First-principles data

PBE gives cubic perovskite PbZrO3 a nearest-neighbor distance averaged over all atoms of 2.262 Å, a cell parameter a of 4.177 Å and a mean bond length between the Zr site and its 6 nearest neighbours of 2.089 Å. Experimentally, it has a = 4.15 Å (cubic, 573 K). PBEsol gives Hf5CuSn3 (space group P63/mcm, No. 193) (-1% biaxial strain in the (0001) plane) an out-of-plane strain normal to (0001) of 0.550 %. PET-MAD-S 1.6 (machine-learned potential) gives w-BN (at 2 GPa) a V/N of 5.9 A^3/atom. As measured, BN (F-43m) at ambient pressure has a volume of 5.91 Å³/atom (diffraction). r2SCAN predicts that Au2PdInSn4 (space group P2/m, No. 10) (+0.75% biaxial strain in the (001) plane) has a maximum first-shell Pd–neighbour separation r_max of 2.816 Å and an out-of-plane strain normal to (001) of -0.952 %.